{"formula": "rhombohedral La2CoSn", "sg": "R3m, #160", "xc": "DFT (PBEsol)", "V/N [Å³ per atom]": 23.9}
{"formula": "monoclinic BaSr2NiO4", "sg": "C2/c, #15", "xc": "DFT (PBEsol)", "V/N [Å³ per atom]": 16.0}
{"formula": "hexagonal Fr6O2IBr", "sg": "P-6m2, #187", "xc": "PET-MAD-S 1.6 (machine-learned potential)", "V/N [Å³ per atom]": 43.1}
{"formula": "chalcopyrite ZnGeAs2", "case": "at p = 2 GPa", "lab value": "ZnGeAs2 (I-42d) at ambient pressure: volume 22.40 Å³/atom (diffraction)", "xc": "rev-vdW-DF2", "V/N [Å³ per atom]": 22.9}
{"formula": "KInS2", "sg": "I-4m2", "lab value": "KInS2 (C2/c): volume 27.91 Å³/atom (diffraction)", "xc": "DFT-LDA", "V/N [Å³ per atom]": 24.5}
{"formula": "orthorhombic KNa2MgH5", "sg": "Immm, #71", "xc": "PET-OMat-S (machine-learned potential)", "V/N [Å³ per atom]": 14.2}
{"formula": "1T-TiS2", "sg": "P-3m1, #164", "case": "+2% [11-20] uniaxial strain", "lab value": "unstrained TiS2 (P-3m1): volume 18.96 Å³/atom (diffraction)", "xc": "vdW-DF3-opt1", "V/N [Å³ per atom]": 18.6}
{"formula": "tetragonal CuSc2InN", "sg": "P4/mmm, #123", "xc": "DFT-LDA", "V/N [Å³ per atom]": 15.2}